Computed values

sodium aluminum sulfide NaAlS2 [I-42d]; r2SCANh; formation energy from the elements: -1.45 eV atom⁻¹
scandium manganese iridium boride Sc2MnIr5B2 [P4/mbm]; r²SCAN; formation energy from the elements: -0.86 eV atom⁻¹
intermetallic Sc5Ga3 [I4/mcm]; r²SCAN; formation energy from the elements: -0.59 eV atom⁻¹ [measured: Sc5Ga3 (P63/mcm): formation enthalpy = -475 kJ/mol (give or take 0.021, by high-temperature direct synthesis calorimetry)]
potassium phosphide K3P [P63/mmc]; PBE; formation energy from the elements: -0.23 eV atom⁻¹
B2 Bi1 Na1 O6 [R-3]; r²SCAN; formation energy from the elements: -1.95 eV atom⁻¹
Sr2CrVO6 [P63mc]; r2SCAN+U; formation energy from the elements: -2.82 eV atom⁻¹
NaCr4VS8 [Cm]; r²SCAN; formation energy from the elements: -1.12 eV atom⁻¹
SrO [P63/mmc]; HSE06; formation energy from the elements: -2.71 eV atom⁻¹ [measured: SrO (NaCl type, Fm-3m): formation enthalpy = -592 kJ/mol (298 K)]
intermetallic LaRu2Ga3 [P6/mmm]; r²SCAN; formation energy from the elements: -0.53 eV atom⁻¹
Ir1 P1 S1 [P213]; PBE; formation energy from the elements: -0.75 eV atom⁻¹
calcium manganese iodide Ca2MnI6 [R-3]; r2SCAN+rVV10; formation energy from the elements: -1.49 eV atom⁻¹
iron bromide FeBr2 [C2/m]; r2SCAN+U+rVV10; formation energy from the elements: -0.84 eV atom⁻¹ [measured: FeBr2 (P-3m1): formation enthalpy = -249.8 kJ/mol (298 K)]
Cl1 I1 Nb1 Se2 [P-1]; r2SCAN+rVV10; formation energy from the elements: -0.92 eV atom⁻¹
calcium manganese aluminum oxide Ca2MnAlO5 [Pnma]; r2SCAN+U; formation energy from the elements: -3.02 eV atom⁻¹
Be1 O6 P2 [P43212]; PBE0; formation energy from the elements: -2.42 eV atom⁻¹
Na3Cu2As2 [Pm]; r²SCAN; formation energy from the elements: -0.28 eV atom⁻¹
lanthanum nickel phosphide LaNiP [P63/mmc]; r²SCAN; formation energy from the elements: -1.28 eV atom⁻¹
Cs2NaMnCl6 [P42/mnm]; PBE; formation energy from the elements: -1.63 eV atom⁻¹
ruthenium iridium fluoride RuIrF6 [R-3]; r²SCAN; formation energy from the elements: -1.70 eV atom⁻¹
thorium iridium silicide Th2Ir3Si5 [Ibam]; r²SCAN; formation energy from the elements: -1.06 eV atom⁻¹
Cu2FeHfS4 [P-4m2]; r²SCAN; formation energy from the elements: -0.74 eV atom⁻¹
Cd1 Cl2 I1 Tl1 [C2/c]; r2SCAN+rVV10; formation energy from the elements: -1.11 eV atom⁻¹
As1 Li1 O2 [C2/c]; r²SCAN; formation energy from the elements: -1.71 eV atom⁻¹
scandium nickel boride ScNi4B2 [I41/amd]; r²SCAN; formation energy from the elements: -0.48 eV atom⁻¹